Computed values

At the PBEsol level, ScAlO$_3$ (scandium orthoaluminate) [R3] shows a calculated band gap of 4.50 eV.

At the HSE06@PBE level, GaInP$_2$ [P3m1] shows a calculated band gap of 1.30 eV. In experiments on GaInP2 (phase not stated), the band gap is 1.8 eV.

According to HSE06, a sheet of TiHf$_3$Se$_8$ has a calculated band gap of 0.94 eV.

According to HSE06, SnSSe [P$\bar{6}$m2] has a calculated band gap of 0.00 eV. In experiments on SnSSe (alloy, P-3m1), the band gap is 1.59 eV (nanostructure, diffuse reflectance).

According to AM05, MoWSb$_2$ [P$\bar{6}$m2] has a calculated band gap of 0.00 eV.

At the PBE level, wurtzite aluminium antimonide ((11$\bar{2}$0) in-plane biaxial strain of +2.4%, no out-of-plane cell relaxation) shows a calculated band gap of 0.77 eV. In experiments on unstrained AlSb (phase not stated), the band gap is 1.6 eV (indirect, conduction minimum near X).

According to GW (G0W0@PBE), AlGaAs$_2$ [P3m1] has a calculated band gap of 1.49 eV.

According to PBEsol, Al$_4$SbN$_3$ [Cm] has a calculated band gap of 0.00 eV.

At the PW91 level, Li2TaNbO6 [R-3] shows a calculated band gap of 2.88 eV.

At the PBEsol+D3(BJ) level, HgMgSe$_2$ [P$\bar{4}$m2] shows a calculated band gap of 0.61 eV.

According to HSE06, ZnIn2Se4 [I-4] (+0.75% biaxial strain in the (001) plane) has a calculated band gap of 1.96 eV. Experiment gives unstrained ZnIn2Se4 (I-4) a band gap of 1.82 eV.

At the PBEsol level, SrLuAl4Ge4 [P2/m] shows a calculated band gap of 0.00 eV.

According to rev-vdW-DF2, Ge$_3$C$_2$ [R3m] has a calculated band gap of 0.00 eV.

According to GW (G0W0@LDA), KNaH2S2 [Pm] has a calculated band gap of 4.93 eV.

According to vdW-DF-cx, cubic zirconium oxide [Fm$\bar{3}$m] has a calculated band gap of 3.27 eV. Experimentally, ZrO2 (Fm-3m) has a band gap of 5.8 eV (cubic fluorite, indirect).

According to PBE0, CsLaSeTe [Pmm2] has a calculated band gap of 3.33 eV.